[r²SCAN] Cd2Zn3STe4 (space group R3m): hole mass (harmonic mean over directions) = 0.250 m_e
[r²SCAN] Rb4KNaSb2 (space group P-6m2): hole mass (harmonic mean over directions) = 1.437 m_e
[r²SCAN] CdHg2ZnTe4 (space group P-4m2): hole mass (harmonic mean over directions) = 0.083 m_e, shear modulus (Hill average) = 15.79 GPa, Young's modulus (Hill average) = 42.15 GPa, elastic constant C11 = 67.80 GPa, elastic constant C12 = 23.05 GPa
[r²SCAN] rubidium cesium niobium oxide Rb₂CsNbO₄ (space group I-42m), under +4.5% shear between [001] and [100] (remark: doubtful): hole mass (harmonic mean over directions) = 3.007 m_e
[r²SCAN] Cs₂NaScCl₆ double perovskite, (001) biaxial strain, ε_∥ = +2%, ε_⊥ = 0 (remark: doubtful): hole mass (harmonic mean over directions) = 1.892 m_e
[PBEsol] Mg₃SeTe₂ (space group I-4m2) (remark: doubtful): hole mass (harmonic mean over directions) = 0.442 m_e
[r2SCAN+D3(BJ)] C₂N₂Te₃ (space group Pnma) (remark: doubtful): hole mass (harmonic mean over directions) = 0.855 m_e
[PBEsol] PbMg2Se2Te (space group Immm), +1.5% uniaxial strain along [001]: hole mass (harmonic mean over directions) = 0.132 m_e, energy relative to the unstrained cell = 1.422 meV/atom, uniaxial stress, positive in tension = 1.212 GPa
[rSCAN] SnGe₃Si₆ (space group R3m) (remark: doubtful: the gap is so narrow that the bands may be inverted): hole mass (harmonic mean over directions) = 0.182 m_e
[rVV10] cesium thallium tantalum selenide CsTl₂TaSe₄ (space group I-42m): hole mass (harmonic mean over directions) = 0.583 m_e
[PBEsol] alpha-SrSiO3 (space group C2/c), -1% biaxial strain in the (010) plane (remark: doubtful): hole mass (harmonic mean over directions) = 4.096 m_e
[HSE06+D3] C₁₆H₄Cl₄N₄ (space group P-1) (remark: doubtful): hole mass (harmonic mean over directions) = 1.342 m_e
[PBEsol] lead tin telluride Pb₇SnTe₈ (space group Fm-3m) (remark: doubtful: the gap is so narrow that the bands may be inverted): hole mass (harmonic mean over directions) = 0.055 m_e
[SCAN] indium gallium aluminum phosphide InGa₂AlP₄ (space group I-4): hole mass (harmonic mean over directions) = 0.262 m_e
[r²SCAN] K₃Na₂AuO₂Te (space group P-4m2), (001) in-plane biaxial strain of +1%: hole mass (harmonic mean over directions) = 1.602 m_e, energy relative to the unstrained cell = 0.914 meV/atom, mean in-plane stress, positive in tension = 0.535 GPa
[r²SCAN] lead iodide PbI₂, nanosheet, in-plane strain: +0.5%, biaxial: hole mass (harmonic mean over directions) = 1.317 m_e, energy relative to the unstrained cell = 0.163 meV/atom, mean in-plane stress, positive in tension = 0.098 N/m
[PBEsol] cadmium aluminum bismuth oxide Cd₂AlBiO₆ (space group R3): hole mass (harmonic mean over directions) = 1.904 m_e
[SCAN+rVV10] BaSbO₃ (space group C2/m) (remark: doubtful): hole mass (harmonic mean over directions) = 0.649 m_e
[r²SCAN] defect zinc-blende Si₃P₄: hole mass (harmonic mean over directions) = 0.314 m_e, shear modulus (Hill average) = 62.61 GPa, Young's modulus (Hill average) = 148.8 GPa, elastic constant C11 = 139.3 GPa, elastic constant C12 = 49.47 GPa
[HSE06] Li₄SiGeS₆ (space group P1) (remark: doubtful): hole mass (harmonic mean over directions) = 0.910 m_e
[PBEsol] GaAl₄P₂As₃ (space group I-4m2): hole mass (harmonic mean over directions) = 0.249 m_e, shear modulus (Hill average) = 42.80 GPa, Young's modulus (Hill average) = 108.4 GPa, elastic constant C11 = 143.1 GPa, elastic constant C12 = 31.04 GPa
[rSCAN] Sr₂CN₂Cl₂ (space group P-3m1) (remark: doubtful): hole mass (harmonic mean over directions) = 3.223 m_e
[PBEsol] Bi₂O₂Se (space group I4/mmm): hole mass (harmonic mean over directions) = 0.464 m_e; vs experiment: hole mass 2.41 m_e (single crystal, longitudinal, ARPES)
[mBJ] rubidium potassium copper antimonide Rb₃KCu₂Sb₂ (space group Pm) (remark: doubtful): hole mass (harmonic mean over directions) = 2.749 m_e